{"formula": "ilmenite-type LiNbO3", "sg": "R-3", "case": "+1.2% biaxial strain in the (0001) plane", "xc": "DFT (PBEsol)", "remark": "without LO-TO splitting", "maximum zone-center phonon frequency (no LO-TO splitting) [cm⁻¹]": 763, "lab value": "unstrained LiNbO3 (R-3): highest zone-centre phonon = 738 cm⁻¹ (powder, Raman scattering)"}
{"formula": "Bi2 Se5 Sn2", "sg": "No. 8", "xc": "AM05", "formation energy from the elements [eV atom⁻¹]": -0.38}
{"formula": "C1 Mg3 Te1", "sg": "No. 221", "xc": "DFT-LDA", "remark": "doubtful", "ε_s": 29.3}
{"formula": "Ca1 Cd2 O4 Zn1", "sg": "No. 1", "xc": "DFT (PBE)", "remark": "doubtful", "hole conductivity effective mass (directional harmonic mean) [mₑ]": 0.583}
{"formula": "LiNbO3-type ZnGeO3", "xc": "DFT (PBE)", "theoretical direct band gap [eV]": 1.319}
{"formula": "ordered Hf0.25Zr0.25Ti0.5O2", "sg": "No. 6", "case": "+2% uniaxial strain along [001]", "xc": "HSE06 hybrid DFT", "theoretical band gap E_g [eV]": 4.98}
{"formula": "ordered PbSn2S1.5Se1.5", "sg": "No. 10", "xc": "DFT (PBEsol)", "formation energy from the elements [eV atom⁻¹]": -0.47}
{"formula": "O2 Si1", "sg": "No. 139", "xc": "r2SCAN meta-GGA", "conduction-band effective mass [mₑ]": 0.61, "lab value": "O2 Si1 (amorphous): electron mass = 0.5 m_e (film, tunnelling effective mass, thermally grown thin oxide, Fowler-Nordheim tunnelling)"}
{"formula": "AuCo4In3", "sg": "P-6m2", "case": "at 5 GPa", "xc": "DFT (PBEsol)", "DOS within ~0.2 eV of E_F [states/eV per atom]": 0.975, "electron spin polarization in an energy window around E_F [%]": -62.51, "highest spin magnetic moment among all atomic sites [μ_B]": 1.853}
{"formula": "hexagonal-diamond Ge", "case": "+2.4% uniaxial strain along [11-20]", "xc": "r2SCAN meta-GGA", "theoretical band gap E_g [eV]": 0.00}
{"formula": "ordered ZnSe0.25Te0.75", "sg": "No. 25", "xc": "DFT (PBEsol)", "lowest zone-centre optic mode frequency (negative when imaginary) [cm⁻¹]": 46.34}
{"formula": "Co1 Pd1", "sg": "No. 166", "xc": "DFT (PBEsol)", "DOS within ~0.2 eV of E_F [states/eV per atom]": 1.097, "average v_F [10⁵ m/s]": 3.546, "electron spin polarization in an energy window around E_F [%]": -74.01, "highest spin magnetic moment among all atomic sites [μ_B]": 1.882, "lab value": "Co1 Pd1 (alloy, Fm-3m): ordered moment = 2 μB (for Co, neutron diffuse scattering)"}
{"formula": "Li1 Se6 Ti3", "sg": "No. 164", "xc": "DFT-LDA", "DOS within ~0.2 eV of E_F [states/eV per atom]": 0.424}
{"formula": "kieserite-type MgH2SeO5", "sg": "C2/c", "case": "-3% uniaxial strain along [010]", "xc": "DFT (PBE)", "a-axis lattice constant [Å]": 7.081, "length of lattice vector b [Å]": 8.053, "lattice constant c [Å]": 7.806, "density ρ [g/cm3]": 3.073, "average nearest-neighbor distance [Å]": 1.487, "minimum first-shell distance around Se [Å]": 1.657}
{"formula": "Co1 Mo1 O8 Sr4", "sg": "No. 65", "xc": "PBE+U", "cell volume per atom [Å³/atom]": 14.3}
{"formula": "Ga1 Se1 Te1 Tl1", "sg": "No. 160", "xc": "PET-OMAD-S+D3(BJ) (machine-learned potential)", "elastic tensor component C44 [GPa]": 18.20}